Sr2Ag2ZrS5 in C2/m, #12, electrons in the conduction band; r2SCAN with spin–orbit coupling (remark: The undoped crystal's own electrons and holes change the coefficient by 10 μV/K or more up to 10¹⁸ per cm³ at 600 K and up to 10¹⁹ at 900 K, and the second set's often at heavier doping and lower temperature too. Those values hang on the gap, and on giving electrons and holes the same relaxation time. r2SCAN usually makes a gap too narrow. HSE06 gives these bands a gap of 1.16 eV); thermopower at 600 K for a doping level of 1e+18 cm⁻³ -540 μV K⁻¹; thermopower at 600 K for a doping level of 1e+19 cm⁻³ -376 μV K⁻¹; thermopower at 600 K for a doping level of 1e+20 cm⁻³ -188 μV K⁻¹; thermopower at 600 K for a doping level of 1e+21 cm⁻³ -45 μV K⁻¹
CaNb4O11 in P6322, #182; DFT-HSE06; electronic dielectric constant 5.03; refr. index 2.24; birefringence magnitude 0.062; electronic zero-frequency reflectivity R(0) 0.147; αel 28.3 Å³ per formula unit
BaSrAl4O8 in Imm2, #44, at 600 K; DFT-r2SCAN; median MFP of heat-carrying phonons 5.4 nm; thermal-conductivity-weighted median phonon group velocity 2.7 km s⁻¹; κ-weighted median phonon relaxation time 2.7 ps
ZnWO4 in C2/c, #15, at 300 K; r2SCAN+rVV10; phononic part of the thermal conductivity 6.0 W/mK; isotopically pure lattice thermal conductivity 6.0 W/mK; κph with boundary scattering for 100 nm grains 4.2 W/mK; lattice thermal diffusivity 2.3 mm²/s; ρc_v 2.60 MJ/(m³ K); heat-capacity-weighted relative anharmonic linewidth (% of phonon frequency) 2.5 [experiment: ZnWO4 (P2/c): thermal conductivity 4.76 W/(m K) (along a, 300 K, steady-state longitudinal heat flow)]
Ba6N2Te3 in R-3c; r2SCAN+rVV10; Ba-projected mean phonon frequency 83 cm-1; N-projected mean phonon frequency 285 cm-1; Te-projected mean phonon frequency 80 cm-1
Ag2CuP4O12 in C2/c, #15; DFT-r2SCAN (remark: without LO-TO splitting); highest phonon wavenumber at q = 0 (without LO–TO splitting) 1280 cm-1
SrCoO3 in Pna21, #33; r2SCAN+U; cv at 298 K 0.491 J/g·K
In(TeO3)F in P21/c, #14; r2SCAN+rVV10; square root of the a-axis mean-square displacement of O at 298 K 0.122 angstrom; u_rms(O) along b at 298 K 0.098 angstrom; O c-axis RMS displacement at 298 K 0.096 angstrom; square root of the a-axis mean-square displacement of F at 298 K 0.102 angstrom; u_rms(F) along b at 298 K 0.126 angstrom; F c-axis RMS displacement at 298 K 0.158 angstrom
Zr2CN in R-3m; DFT-r2SCAN; ωp 6.5 eV; rms Fermi velocity √⟨v_F²⟩ 0.91 ×10⁶ m/s; density of states at the Fermi level for both spins 0.25 per eV per atom; electron-phonon coupling strength 0.49; transport e-ph coupling strength (λtr) 0.59; energy below which phonons contribute 50% of the transport coupling constant λtr 33 meV
K5AuAs2 in P63/mmc, #194, holes; r2SCAN with spin–orbit coupling (remark: The undoped crystal's own electrons and holes change the coefficient by 10 μV/K or more up to 10¹⁸ per cm³ at 600 K and up to 10¹⁹ at 900 K, and the second set's often at heavier doping and lower temperature too. Those values, of which some even have their sign reversed, hang on the gap, and on giving electrons and holes the same relaxation time. r2SCAN usually makes a gap too narrow. HSE06 gives these bands a gap of 1.00 eV); thermopower at 300 K for a doping level of 1e+18 cm⁻³ 741 μV K⁻¹; thermopower at 300 K for a doping level of 1e+19 cm⁻³ 543 μV K⁻¹; thermopower at 300 K for a doping level of 1e+20 cm⁻³ 346 μV K⁻¹; thermopower at 300 K for a doping level of 1e+21 cm⁻³ 154 μV K⁻¹
ZnInGaTe2Se2 in C2, #5; r2SCAN and r2SCAN+rVV10 (remark: signs depend on the cell's orientation); electronic contribution to the electro-optic coefficient r12 4.64 pm/V; electronic contribution to the electro-optic coefficient r61 4.81 pm/V; electronic contribution to the electro-optic coefficient r43 -3.14 pm/V; electronic contribution to the electro-optic coefficient r32 -3.07 pm/V; electronic contribution to the electro-optic coefficient r22 0.57 pm/V; electronic contribution to the electro-optic coefficient r41 0.15 pm/V
KNa2BN2 in I4/mmm, #139; DFT-r2SCAN; convex hull distance ΔE_hull 0.0 meV/atom; cohesion energy 3.78 eV atom⁻¹; density 2.26 g/cm^3